GGA-PBE gives monoclinic Re3Mn3Sn2 (Pm) (remark: doubtful) an average volume per atom of 15.8 Å^3/atom.
GGA-PBEsol predicts that orthorhombic ordered Mg0.5Zn0.5HF (Cmmm) has an effective mass of electrons of 0.43 mₑ.
GGA-PBEsol predicts that tetragonal Cu2PdH2 (I4/mmm) has an average volume per atom of 8.6 Å^3/atom.
r2SCAN+D3(BJ) predicts that CdI2-type MgI2 has a theoretical energy band gap of 4.11 eV.
SevenNet-0 (machine-learned potential) gives orthorhombic CoNiB (Fmmm) (-1.2% equibiaxial strain in (100)) an average volume per atom of 8.6 Å^3/atom.
MS2 gives InN (F-43m) an average volume per atom of 15.5 Å^3/atom. As measured, InN (P63mc) has a volume of 15.39 Å³/atom (diffraction).
AM05 gives monoclinic K2PNO6 (Pm) a theoretical energy band gap of 2.94 eV.
PET-OMat-S (machine-learned potential) predicts that rhombohedral HfTi3C3N (R3m) has an elastic stiffness c44 of 175.3 GPa.
LDA predicts that MnS (P63/mmc) has a Fermi-surface average of vF of 2.619 10⁵ m/s and a largest single-site spin moment (m_max) of 3.635 μB. Experimentally, MnS (Fm-3m) has an ordered moment of 4.54 μB (powder, for Mn, 4.2 K, neutron diffraction).
HSE predicts that CuPt-ordered In2PAs (R3m) (+2% biaxial strain in the (0001) plane) (remark: doubtful: the step to a band edge, which was taken from another method's bands, may not hold here) has a theoretical energy band gap of 0.57 eV.
PBE+U gives orthorhombic GdMnGe2 (Immm) an average volume per atom of 18.7 Å^3/atom.
rigid-ion Morse (force field) predicts that tetragonal ordered Sr0.5Ca0.5CoO2 (I4/mmm) (+0.75% equibiaxial strain in (110)) (remark: doubtful: it relaxed to a cell whose proportions differ from the given one's by over 8%) has an average volume per atom of 13.3 Å^3/atom.
GGA-PBE gives orthorhombic Ba3Hf2SnO9 (Cmmm) (under 10 GPa) an average volume per atom of 13.9 Å^3/atom.
vdW-DF-cx predicts that monoclinic ordered MoS0.5SeTe0.5 (P2_1/m) (biaxially strained by +2.4% in the (001) plane, cell otherwise fixed) has a theoretical energy band gap of 0.53 eV.
WC predicts that tetragonal Sr2HfPbO6 (P4/mmm) (remark: doubtful) has a reciprocal of the direction-averaged inverse hole effective mass of 1.034 mₑ.
LDA gives In2V2O3S3 (C2) (spins ferromagnetic) a net magnetization of 0.38 Bohr magnetons per atom.
GGA-PBEsol gives monoclinic TaVH (Cm) an average volume per atom of 11.1 Å^3/atom.
MACE-MPA-0 (machine-learned potential) predicts that tetragonal YAgTe2 (P-42_1m) (uniaxially strained by -1% along [110]) has an E_strain of 0.578 meV/atom and a uniaxial stress (tension positive) of -0.628 GPa.
r2SCAN+D3(BJ) predicts that BiAsSe2Te (R3m) (remark: doubtful: it includes the strain energy of another functional's geometry) has a formation energy per atom of -0.15 eV per atom.
LDA predicts that CdI2-type SnSe2 has an average volume per atom of 24.7 Å^3/atom. Experimentally, it has a volume of 25.74 Å³/atom (diffraction).
GGA-PBEsol gives cubic WCo (Pm-3m) (using the TaCo cell parameters) an electronic DOS in a window of about ±0.4 eV centered on the Fermi energy of 1.514 states/eV per atom, a highest Gamma-point phonon wavenumber of the calculated cell of 100.8 1/cm and a largest single-site spin moment (m_max) of 1.166 μB.
revPBE gives orthorhombic ordered LiTa0.5Nb0.5O3 (Amm2) a formation energy per atom of -2.47 eV per atom.
GGA-PBEsol predicts that hexagonal HfAl (P-6m2) has a lattice parameter a of 3.024 Å, a unit-cell parameter c of 4.822 Å, a density of 8.934 g/cm^3, an avg. NN distance rNN of 2.977 Å, a d_min(Hf–first shell) of 2.977 Å and a maximum first-shell bond length around hafnium of 3.024 Å. In experiments on HfAl (Bf type, Cmcm), the density is 8.97 g/cm³ (powder, directly measured density).
GGA-PBEsol predicts that orthorhombic In2AlP2As (Imm2) (uniaxially strained by -3% along [010]) has a lattice parameter a of 4.119 Å, a b of 11.91 Å, a unit-cell parameter c of 5.897 Å, a density of 4.517 g/cm^3, an avg. NN distance rNN of 2.426 Å and a d_min(As–first shell) of 2.469 Å.
r2SCAN+rVV10 gives hexagonal SiC (P6_3/mmc) (under 2 GPa) a theoretical energy band gap of 0.84 eV. Experiment gives SiC (4H, P63mc) at ambient pressure a band gap of 3.23 eV (300 K).
GGA-PBE gives hexagonal Mn2BiCl (P-6m2) (remark: doubtful: the gap is so narrow that the bands may be inverted) an effective mass of electrons of 0.26 mₑ.
GGA-PBEsol predicts that orthorhombic InBi (Pmmn) has a lattice parameter a of 5.549 Å, a b of 6.201 Å, a unit-cell parameter c of 3.371 Å, a density of 9.271 g/cm^3, an avg. NN distance rNN of 3.101 Å and a d_min(In–first shell) of 3.101 Å.
LDA predicts that monoclinic ordered In0.5Ga0.5Sb (Cm) (39% unlike-species pairs, Cm ordering) has a formation energy per atom of -0.09 eV per atom.
PET-OMat-S (machine-learned potential) gives trigonal BiGe2SbTe5 (P3m1) (remark: doubtful: it includes the strain energy of another functional's geometry) a formation energy per atom of -0.13 eV per atom.
GGA-PBE gives Zn2SeTe (P-4m2) a minimum optical phonon frequency ω_min at the Γ point (imaginary modes negative) of 53.80 1/cm.
SevenNet-l3i5 (machine-learned potential) gives Mn3Fe3Sn2 (P-6m2) (+1% biaxial strain in the (0001) plane, other dimensions held) an E_strain of 2.889 meV/atom and a mean in-plane stress σ∥ (positive = tensile) of 3.225 GPa.
rVV10 predicts that PbSeO3 (P21/m) (+1.6% biaxial strain in the (001) plane) has a theoretical energy band gap of 2.66 eV. Experiment gives unstrained PbSeO3 (P21/m) a band gap of 3.17 eV.